## MnLiF$_3$ in P6$_3$22
SCAN results
remark: not the ground state
largest spin moment on one atom: 4.639 μB

## MoSTe, sheet
DFT-PBE results
remark: doubtful
electron affinity: 4.85 eV

## NaH (sodium hydride) in Fm-3m
PET-MAD-S 1.6 (machine-learned potential) results
volume: 13.7 Å³ per atom
measured: volume 14.53 Å³/atom (diffraction)

## RbC$_8$ (rubidium graphite) in P6/mmm, (10-10) slab, 8.6 Å film
DFT-PBE results
density of states within about 0.2 eV of the Fermi level: 0.469 states/eV per atom